DFT results

PBE predicts that Ca3SiO (Pm-3m, no. 221) has an atomic volume of 21.0 A^3/atom. As measured, Ca3SiO (Pnma) has a volume of 20.98 Å³/atom (diffraction).

r2SCAN gives CsSrPd4 (F-43m, no. 216) an atomic volume of 21.1 A^3/atom.

r²SCAN+rVV10 predicts that Pb2I3Br (P3m1, no. 156) has an atomic volume of 40.5 A^3/atom.

optB86b-vdW gives Td-tantalum iridium telluride an atomic volume of 26.3 A^3/atom.

r2SCAN predicts that KGaH2 (Pnma) has an atomic volume of 17.8 A^3/atom.

r2SCAN gives Ca2ZnSi2O7 (P-421m) an atomic volume of 12.7 A^3/atom. In the lab, it shows a volume of 12.80 Å³/atom (diffraction).

r²SCAN+rVV10 predicts that CdBr (P-3m1) has an atomic volume of 30.5 A^3/atom.

r2SCAN gives UIr2Si2 (P4/nmm) an atomic volume of 16.8 A^3/atom. When it is measured, the volume is 16.25 Å³/atom (diffraction).

r2SCAN gives SnNbS2 (P-6m2, no. 187) an atomic volume of 22.1 A^3/atom. In the lab, SnNbS2 (P63/mmc) shows a volume of 20.78 Å³/atom (diffraction).

PBEsol predicts that dysprosium vanadate (P6222, no. 180) has an atomic volume of 15.6 A^3/atom. When DyVO4 (I41/amd) is measured, the volume is 13.34 Å³/atom (diffraction).

r2SCAN predicts that neptunium trioxide (I4/mcm, no. 140) has an atomic volume of 17.1 A^3/atom.

r²SCAN+rVV10 predicts that BaCa4Te5 (I4/mmm) has an atomic volume of 34.5 A^3/atom.

r2SCAN predicts that Li3GdSi2 (P-3m1) has an atomic volume of 18.0 A^3/atom.

PBE gives ScNiB4 (Cmmm, no. 65) an atomic volume of 8.8 A^3/atom. Measurements on ScNiB4 (Pbam) find a volume of 8.84 Å³/atom (diffraction).

PBE predicts that HgNi2S2 (I4/mmm, no. 139) has an atomic volume of 23.0 A^3/atom.

HSE06+D3 predicts that Li2SnS3 (C2/c) has an atomic volume of 16.9 A^3/atom. In experiments on it, the volume is 18.06 Å³/atom (296 K, diffraction).